First-principles data

chalcostibite copper antimony disulfide (Pnma), at 4.5 GPa
functional: r2SCAN
direction-averaged hole mass mh (harmonic mean): 2.859 m_0

Mo3Mn2 (P4/mmm)
functional: SevenNet-l3i5 (machine-learned potential)
frequency of the lowest Γ-point optical mode (negative values denote imaginary frequencies): 70.54 1/cm

ordered Ba0.5Ca0.5Al2Se2Te2 (C222), +1.5% strain along the [010] axis, no transverse cell relaxation
functional: EV93
me*: 0.48 m_0

SrPbW2O8 (I-4)
functional: GW (G0W0@r2SCAN)
calculated band gap: 5.7 eV

MgCdSn2Sb4 (I-4)
functional: HISS
calculated band gap: 0.9 eV

TaMoRuCo4Rh (Amm2), -3% uniaxial deformation along [100]
functional: PBEsol
density of electronic states g(E) within roughly 0.2 eV on either side of the Fermi level: 0.824 states/eV per atom
energy difference ΔE with respect to the unstrained lattice: 17.09 meV atom⁻¹
uniaxial stress (tension positive): -14.60 GPa

CH4N2Se (P21212), at 3 GPa
functional: N12
calculated band gap: 2.4 eV

RbCrS2O8 (P-3)
functional: DD-r2SCANH
calculated band gap: 7.4 eV

Li3CrO3H3 (R3)
functional: PBEsol
formation energy: -1.2 eV atom⁻¹

Fe3Ni5 (P4/mmm), at 6 GPa
functional: mBEEF
calculated band gap: 0.0 eV

Sc3As2Se (P63/mmc), -1.5% uniaxial deformation along [0001]
functional: r2SCAN
density of electronic states g(E) within roughly 0.4 eV on either side of the Fermi level: 0.306 states/eV per atom
energy difference ΔE with respect to the unstrained lattice: 1.963 meV atom⁻¹
uniaxial stress (tension positive): -2.002 GPa

CH7Ga3O (P-1), (010) plane strained biaxially by -3.6%
functional: rVV10
lattice parameter a: 6.234 Å
lattice constant b: 7.310 Å
lattice parameter c: 8.276 Å
calculated density: 2.346 g/cc
mean NN distance: 1.504 Å
distance from gallium to the closest atom in its first coordination shell: 1.550 Å

cesium lead bromide (P4/mbm), (001) plane strained biaxially by +2.4%
functional: DD-RSH-CAM
calculated minimum direct band gap: 3.377 eV

Sc2Cu2Al2InSn (Cmmm), +1.5% biaxial strain in the (100) plane
functional: mBEEF
calculated band gap: 0.0 eV

Ti2P2O9 (P21/c), +1.6% uniaxial strain along [010]
functional: r2SCAN
calculated band gap: 3.5 eV

CdI2-type vanadium ditelluride, (0001)-layered antiferromagnetic order
functional: HSE06+D3(BJ)
calculated band gap: 0.0 eV

TiCr2S6 (C2/m), -1.5% uniaxial deformation along [010]
functional: r2SCAN+rVV10
density of electronic states g(E) within roughly 0.2 eV on either side of the Fermi level: 0.383 states/eV per atom
spin polarization near EF: 54.28 %
largest local spin magnetic moment μ_spin: 2.515 μ_B
energy difference ΔE with respect to the unstrained lattice: 1.420 meV atom⁻¹
uniaxial stress (tension positive): -1.742 GPa

AuAlTi2O6 (P4/mmm)
functional: r2SCAN
lattice parameter a: 3.811 Å
lattice parameter c: 7.567 Å
calculated density: 6.281 g/cc
mean NN distance: 2.023 Å
distance from aluminum to the closest atom in its first coordination shell: 2.393 Å
longest Al bond length in the first coordination shell: 2.695 Å

PdNiInSn (P4mm)
functional: PBEsol
density of electronic states g(E) within roughly 0.2 eV on either side of the Fermi level: 0.373 states/eV per atom
average electron speed at the Fermi level: 6.676 10⁵ m/s

SrAgSb (P-6m2)
functional: PBEsol
formation energy: -0.7 eV atom⁻¹

C26H12Br4FeO2S12 (C2/c), (001) plane strained biaxially by +1%
functional: LDA
density of electronic states g(E) within roughly 0.4 eV on either side of the Fermi level: 0.099 states/eV per atom
spin polarization near EF: -38.02 %
largest local spin magnetic moment μ_spin: 3.579 μ_B

AgCdGaTe2Se (Cc), -1.5% biaxial strain in the (100) plane
functional: HSE06
longest Cd bond length in the first coordination shell: 2.858 Å
perpendicular strain ε⊥ along the (100) normal: 1.222 %

In2CoNiSn2 (R3m)
functional: PBEsol
density of electronic states g(E) within roughly 0.2 eV on either side of the Fermi level: 0.569 states/eV per atom

Hf3SbN (Pm-3m)
functional: TM
density of electronic states g(E) within roughly 0.2 eV on either side of the Fermi level: 1.328 states/eV per atom

ordered Mg0.5Zn0.5SnP2O8 (C2/m)
functional: PBEsol
volume: 12 A^3/atom

Mg2Pt9Ru (P4/mmm)
functional: r2SCAN+rVV10
density of electronic states g(E) within roughly 0.4 eV on either side of the Fermi level: 0.908 states/eV per atom

cubic Laves phase ScCo2
functional: LDA
net magnetization: 0.0 Bohr magnetons per atom

strontium aluminum niobate (C2/m)
functional: PBEsol
calculated density: 5.551 g/cc
mean NN distance: 2.062 Å
lattice parameter a: 9.507 Å
lattice constant b: 5.489 Å
lattice parameter c: 5.494 Å
β angle of the conventional unit cell: 125.3 °

minrecordite CaZnC2O6
functional: r2SCAN
remark: without LO-TO splitting
top zone-centre optical mode: 1426 1/cm

Rb2Se5 (C2/m)
functional: PET-MAD-S 1.6 (machine-learned potential)
volume: 32 A^3/atom
expt.: Rb2Se5 (P212121): volume 32.22 Å³/atom (diffraction)

ordered In0.5Ga0.5S0.5Te0.5 (Ima2)
functional: PET-OMat-S (machine-learned potential)
volume: 29 A^3/atom

LiNbO3-type TiNiO3
functional: PBEsol
remark: not the ground state
formation energy: -2.2 eV atom⁻¹
expt.: TiNiO3 (R-3): formation enthalpy -1202.4 kJ/mol, or -2.4924 eV/atom (298 K)